| crystal | symmetry | case | theory | remark | result | lab value |
|---|---|---|---|---|---|---|
| MnTiSb2 | P-3m1 | on the lattice of MnHfSb2 | r2SCAN meta-GGA | - | longitudinal wave velocity of the polycrystalline aggregate 4.077 km s⁻¹; transverse elastic wave velocity in the polycrystal 2.466 km s⁻¹; θ<sub>D</sub>^el 283.7 K | - |
| C<sub>12</sub>H<sub>16</sub>NiO<sub>2</sub>Te<sub>8</sub> | No. 2 | - | HISS | - | electronic density of states near the Fermi level (within about 0.4 eV) 0.124 states/eV per atom | - |
| Al<sub>3</sub>TaTi<sub>2</sub> | No. 65 | -3.6% [100] uniaxial strain | r2SCAN meta-GGA | - | electronic density of states near the Fermi level (within about 0.2 eV) 0.626 states/eV per atom; total energy per atom referenced to zero strain 7.585 meV atom⁻¹; uniaxial tensile stress (negative in compression) -3.486 GPa | - |
| MgTi3Ir4 | R-3m | - | SevenNet-0 (machine-learned potential) | - | atomic volume 15 Å^3/atom | - |
| Co<sub>2</sub>LaGe<sub>2</sub> | No. 139 | - | HSE06 hybrid DFT | - | theoretical band gap E<sub>g</sub> 0.0 eV | - |
| In<sub>2</sub>Au<sub>2</sub>Co | No. 156 | - | HSE06 hybrid DFT | - | net magnetic moment μ 0.4 μB/atom | - |
| ordered Hf<sub>0.75</sub>Zr<sub>0.25</sub>O<sub>2</sub> | No. 115 | under biaxial strain of -3% in the (001) plane | r2SCAN meta-GGA | doubtful | hole effective mass (harmonic mean over directions) 1.165 m_e; total energy per atom referenced to zero strain 41.02 meV atom⁻¹ | - |
| PbMnCdF6 | P312 | - | PBEsol+U | - | net magnetic moment μ 0.6 μB/atom | - |
| Ni<sub>5</sub>PdPtCo | No. 123 | +0.5% [110] uniaxial strain | PBEsol+DMFT | - | maximum dynamically screened moment of a d shell in the paramagnetic state 1.573 μB; maximum equal-time d-shell moment 1.861 μB | - |
| H<sub>6</sub>VO<sub>3</sub>F<sub>3</sub> | No. 160 | - | HSE03 | - | largest atomic spin magnetic moment 1.873 μB; median energy of optical transitions 15.30 eV | - |
| SiAs | R3m | on the lattice of SiP | r²SCAN+D3(BJ) | - | Hill shear modulus 37.70 GPa; VRH-averaged elastic modulus E 95.07 GPa; elastic stiffness c11 205.6 GPa; elastic stiffness c12 53.97 GPa; elastic stiffness c13 24.65 GPa | - |
| Zn<sub>2</sub>Co<sub>4</sub>HfGe | No. 123 | - | MACE-MPA-0 (machine-learned potential) | - | formation energy from the elements -0.2 eV atom⁻¹ | - |
| Cu<sub>2</sub>BaSi | No. 59 | - | HSE06 hybrid DFT | doubtful: it includes the strain energy of another functional's geometry | formation energy from the elements -0.3 eV atom⁻¹ | - |
| rock-salt yttrium mononitride | - | - | BEEF-vdW | - | atomic volume 15 Å^3/atom | volume 14.65 Å³/atom (diffraction) |
| Zr3TiAs4 | P3m1 | - | r2SCAN meta-GGA | - | elastic stiffness c33 216.8 GPa; elastic stiffness c44 113.9 GPa; polycrystalline Poisson's ratio ν (Hill average) 0.257; longitudinal wave velocity of the polycrystalline aggregate 5.831 km s⁻¹; transverse elastic wave velocity in the polycrystal 3.337 km s⁻¹; θ<sub>D</sub>^el 408.9 K | - |
| SiO2 | I41/amd | - | DFT-LDA | - | atomic volume 9 Å^3/atom | SiO2 (P3121): volume 12.58 Å³/atom (diffraction) |
| CaSr<sub>5</sub>O<sub>6</sub> | No. 12 | - | HSE06 hybrid DFT | - | formation energy from the elements -2.8 eV atom⁻¹ | - |
| molybdenum diphosphide | No. 36 | +0.75% [100] uniaxial strain | r2SCAN meta-GGA | - | first-shell P bond distance (max.) 2.159 Å; strain averaged over the two transverse directions -0.162 % | - |
| SnNiLa<sub>2</sub>O<sub>6</sub> | No. 123 | at 6 gigapascals | r2SCAN meta-GGA | - | atomic volume 12 Å^3/atom | - |
| Ni<sub>4</sub>CaO<sub>8</sub> | No. 166 | - | r2SCAN meta-GGA | - | atomic volume 12 Å^3/atom | - |
| CdAg<sub>8</sub> | No. 139 | - | MACE-MPA-0 (machine-learned potential) | - | atomic volume 18 Å^3/atom | - |
| C<sub>18</sub>H<sub>8</sub>N<sub>4</sub>O<sub>2</sub> | No. 12 | at 1.5 gigapascals | r²SCAN+D3(BJ) | - | theoretical band gap E<sub>g</sub> 1.6 eV | - |
| Ni<sub>3</sub>Ru<sub>4</sub>Cu | No. 10 | - | HSE06 hybrid DFT | - | formation energy from the elements 0.3 eV atom⁻¹ | - |
| Y<sub>4</sub>CSeS | No. 74 | - | r2SCAN meta-GGA | - | electronic density of states near the Fermi level (within about 0.4 eV) 0.495 states/eV per atom | - |
| ordered NaAl<sub>0.5</sub>Ga<sub>0.5</sub>S<sub>2</sub> | No. 5 | - | DFT (PBEsol) | - | lowest Γ-point phonon frequency excluding acoustic modes (imaginary reported as negative) 92.16 cm-1 | - |
| V<sub>7</sub>Ge | No. 200 | - | r2SCAN meta-GGA | - | atomic volume 13 Å^3/atom | - |
| SnKS<sub>2</sub> | No. 166 | - | r2SCAN meta-GGA | - | bulk modulus B<sub>0</sub> 40 GPa | - |
| C14H14Cl2N2OZn | P-1 | at 3 GPa | r2SCAN meta-GGA | doubtful | electron effective mass m* 5.77 m_e | - |
| C<sub>6</sub>H<sub>12</sub>N<sub>3</sub>OP | No. 160 | - | HSE06+D3 | - | a-axis length 9.265 Å; c-axis lattice parameter 7.293 Å; density 1.591 g/cc; average distance from each atom to its closest neighbor 1.174 Å; shortest center-to-vertex distance in the C coordination polyhedron 1.091 Å; first-shell C bond distance (max.) 1.093 Å | a = 9.28, c = 7.301 Å (diffraction) |
| Al<sub>3</sub>Ru<sub>2</sub> | No. 139 | +1.5% [100] uniaxial strain | HSE06 hybrid DFT | - | theoretical band gap E<sub>g</sub> 0.0 eV | - |
| Y3PSb2 | P-3m1 | - | DFT (PBEsol) | without LO-TO splitting | highest optical phonon frequency at Γ 262 cm-1 | - |
| Ca2ScAgS4 | P2/m | -1.2% uniaxial strain along [100] | r2SCAN meta-GGA | doubtful | electron effective mass m* 0.62 m_e | - |